Simulation summary

In3GaS4 [I-42m] / r2SCAN / lowest zone-center optical phonon frequency (negative if imaginary): -54.22 1/cm
Cu2AgPt [No. 25] / EAM (force field) / lowest zone-center optical phonon frequency (negative if imaginary): 60.12 1/cm
InGaSb2 [No. 156] / PBE / lowest zone-center optical phonon frequency (negative if imaginary): 34.15 1/cm
Li2AsBiO6 [No. 146] / MACE-MPA-0 (machine-learned potential) / lowest zone-center optical phonon frequency (negative if imaginary): 104.5 1/cm
TiSnPb2O6 [No. 25] / SevenNet-0 (machine-learned potential) / lowest zone-center optical phonon frequency (negative if imaginary): -27.24 1/cm
lanthanum tristannide [No. 221], lattice parameters set to LaPb3 values / rev-vdW-DF2 / lowest zone-center optical phonon frequency (negative if imaginary): 41.45 1/cm
PZT 50/50 [No. 123] / MACE-MPA-0+D3(BJ) (machine-learned potential) / lowest zone-center optical phonon frequency (negative if imaginary): -199.6 1/cm
B2 TiRu [Pm-3m], +2% uniaxial strain along [001] / SevenNet-l3i5 (machine-learned potential) / lowest zone-center optical phonon frequency (negative if imaginary): 144.6 1/cm
Sc2Ru3Cu3C2 [P4mm] / PET-MAD-S 1.6 (machine-learned potential) / lowest zone-center optical phonon frequency (negative if imaginary): -40.44 1/cm
K3Cl2Br [Immm] / PBE / lowest zone-center optical phonon frequency (negative if imaginary): 64.08 1/cm / average high-frequency dielectric constant: 2.358
CoScLiH5 [No. 129], biaxially strained by -3% in the (001) plane / PET-OMat-S (machine-learned potential) / lowest zone-center optical phonon frequency (negative if imaginary): 159.8 1/cm
GeSb2S2Te2 [R3m], +3% biaxial strain in the (0001) plane / rVV10 / lowest zone-center optical phonon frequency (negative if imaginary): 33.78 1/cm
Sr2NaSiI [No. 99], -2% axial strain in the [001] direction / PBEsol / lowest zone-center optical phonon frequency (negative if imaginary): 40.97 1/cm
potassium fluoride [No. 225], uniaxial ε_[001] = +2%, ε⊥ = 0 / r²SCAN+D3(BJ)-ATM / lowest zone-center optical phonon frequency (negative if imaginary): 169.0 1/cm / average high-frequency dielectric constant: 1.931 / directionally averaged long-wavelength refractive index: 1.390 / ne − no: 0.000; vs expt.: unstrained KF (Fm-3m): electronic permittivity 1.86, refractive index 1.363 (at 589 nm)
AlB2-type HfB2 [P6/mmm] / LDA / lowest zone-center optical phonon frequency (negative if imaginary): 462.2 1/cm
FeMnCaP2 [No. 119] / PET-OMat-S (machine-learned potential) / lowest zone-center optical phonon frequency (negative if imaginary): 189.4 1/cm
NiAs-type CuSn [No. 194], -4.5% axial strain in the [0001] direction / PET-OMat-S (machine-learned potential) / lowest zone-center optical phonon frequency (negative if imaginary): 75.13 1/cm
HfSSe [P3m1], +3% biaxial strain in the (0001) plane, other dimensions held / rev-vdW-DF2 / lowest zone-center optical phonon frequency (negative if imaginary): 101.3 1/cm
ZrSiGe2 [No. 160] / PET-MAD-S 1.6 (machine-learned potential) / lowest zone-center optical phonon frequency (negative if imaginary): -35.14 1/cm
zinc-blende aluminum arsenide [No. 216], +0.75% axial strain in the [111] direction / PBEsol / lowest zone-center optical phonon frequency (negative if imaginary): 350.4 1/cm
Pt2ZrLi [No. 225], pressure: 6 GPa / PET-OMAD-S (machine-learned potential) / lowest zone-center optical phonon frequency (negative if imaginary): 104.4 1/cm
Nb2TaAsO10 [No. 99] / SevenNet-l3i5 (machine-learned potential) / lowest zone-center optical phonon frequency (negative if imaginary): -198.7 1/cm
BaMgPt6O8 [Pm-3] / MACE-MPA-0 (machine-learned potential) / lowest zone-center optical phonon frequency (negative if imaginary): 112.4 1/cm
GeSiO4 [No. 65], -2% axial strain in the [001] direction / rigid-ion Morse (force field) / lowest zone-center optical phonon frequency (negative if imaginary): 237.5 1/cm
TaInCl8 [No. 3] / PET-OMat-S+D3(BJ) (machine-learned potential) / lowest zone-center optical phonon frequency (negative if imaginary): 44.02 1/cm
Pd3Fe2 [No. 139] / PET-OMat-S (machine-learned potential) / lowest zone-center optical phonon frequency (negative if imaginary): 96.65 1/cm
AlSc2YN4 [No. 119] / PET-OMat-S+D3(BJ) (machine-learned potential) / lowest zone-center optical phonon frequency (negative if imaginary): -194.7 1/cm
Cd2SeTe [No. 156], biaxially strained by +1.5% in the (0001) plane / SevenNet-l3i5 (machine-learned potential) / lowest zone-center optical phonon frequency (negative if imaginary): 30.78 1/cm
LaGd3S6 [P3m1] / MACE-MPA-0 (machine-learned potential) / lowest zone-center optical phonon frequency (negative if imaginary): 44.12 1/cm
HgCdSe2 [No. 156], uniaxial ε_[1-100] = +2.4%, ε⊥ = 0 / Stillinger-Weber (force field) / lowest zone-center optical phonon frequency (negative if imaginary): 58.02 1/cm
GeSi3 [No. 115], biaxially strained by -3% in the (001) plane / PET-OMat-S (machine-learned potential) / lowest zone-center optical phonon frequency (negative if imaginary): 118.8 1/cm
beta-magnesium chloride, (0001) in-plane biaxial strain of +1.5%, no out-of-plane cell relaxation / PBEsol+D3(BJ) / lowest zone-center optical phonon frequency (negative if imaginary): 169.7 1/cm